Calculated properties

At the GGA-PBE level, the (010) surface of In4P2AsSb (space group Cm, no. 8) (8.7 Å film) shows a calculated band gap of 0.9 eV.
According to HSE06@PBE, In3AlP3Sb (space group Aem2, no. 39) has a calculated band gap of 0.9 eV.
At the HSE level, SiGeN2O (space group P2_1, no. 4) shows a calculated band gap of 5.4 eV.
According to PBEsol+SOC, the (110) surface of zincblende magnesium telluride (9.2 Å film) has a calculated band gap of 2.3 eV. In experiments on bulk MgTe (zincblende, F-43m), the band gap is 3.4 eV (direct, low temperature).
At the PBE0@PBE level, the (010) surface of Al3BP4 (space group Cm, no. 8) (7.4 Å film) shows a calculated band gap of 3.0 eV.
At the HSE06@PBE level, a 2D form of Ge4SSeTe2 (space group Pm, no. 6) (2 layers) shows a calculated band gap of 0.7 eV.
At the LDA level, reidite (zirconium(IV) silicate) (space group I4_1/a, no. 88) shows a calculated band gap of 4.1 eV. Measurements on ZrSiO4 (phase not stated) find a band gap of 6.5 eV.
According to r²SCAN, WMoC (space group Pna2_1, no. 33) has a calculated band gap of 0.0 eV.
At the GGA-PBEsol level, the (001) surface of NiAl2 (space group Immm, no. 71) (4.0 Å film) shows a calculated band gap of 0.0 eV.
At the PBE0 level, AgGaTe2 (space group I-42d) shows a calculated band gap of 1.7 eV. Experimentally, it has a band gap of 1.32 eV (chalcopyrite, 298 K, direct).
According to HSE, the (10-10) surface of wurtzite SnC (space group P63mc) (15.4 Å film, hydrogen-capped) has a calculated band gap of 2.5 eV.
At the GGA-PBE level, the (10-10) surface of wurtzite zinc(II) sulfide (space group P6_3mc, no. 186) (13.1 Å film) shows a calculated band gap of 2.3 eV. Measurements on bulk ZnS (2H, P63mc) find a band gap of 3.91 eV (2 K, gap at Gamma).
According to LDA, a 2D form of Mn2PAsS6 (space group Cm, no. 8) (1 layer) has a calculated band gap of 0.2 eV.
According to HSE06@PBE, In4AlGaSe3S3 (space group Cm, no. 8) has a calculated band gap of 2.0 eV.
At the HSE06@PBE level, ordered Ga0.2Al0.8P (space group Imm2, no. 44) shows a calculated band gap of 2.3 eV.
At the HSE06@PBE level, a 2D form of TeSeO6 (space group C2, no. 5) (1 layer) shows a calculated band gap of 4.4 eV.
According to GGA-PBE, a (110)-cut slab of HfRu (about 11 Å thick) has a calculated band gap of 0.0 eV.
At the HSEsol level, the (001) surface of NaCl-type ytterbium(II) sulfide (17.0 Å film) (remark: 4f levels left out) shows a calculated band gap of 2.7 eV. In experiments on bulk YbS (Fm-3m), the optical gap is 0.98 eV (optical spectroscopy).
At the vdW-DF level, the (100) surface of La2Ni2In (space group P4/mbm, no. 127) (11.3 Å film) shows a calculated band gap of 0.0 eV. Measurements on bulk La2Ni2In (tetragonal Mo2FeB2 type, P4/mbm) find a band gap of 0 eV (metallic, no gap).
At the rev-vdW-DF2 level, ordered ZnTe0.75Se0.25 (space group P-43m, no. 215) shows a calculated band gap of 0.8 eV.
According to HSE, CdI2-type magnesium diiodide has a calculated band gap of 4.5 eV.
At the HSE06@PBE level, a 2D form of TaNbMo2O11 (space group R3m, no. 160) (1 layer) shows a calculated band gap of 4.3 eV.
At the PBE0@PBE level, the (110) surface of zinc-blende GaN (space group F-43m) (9.5 Å film) shows a calculated band gap of 3.5 eV. Measurements on bulk GaN (zincblende, F-43m) find a band gap of 3.3 eV (low temperature).
According to PBE0@PBE, the (11-20) surface of wurtzite cadmium(II) selenide (space group P6_3mc, no. 186) (4.3 Å film) has a calculated band gap of 3.7 eV. When bulk CdSe (α, P63mc) is measured, the band gap is 1.74 eV (298 K).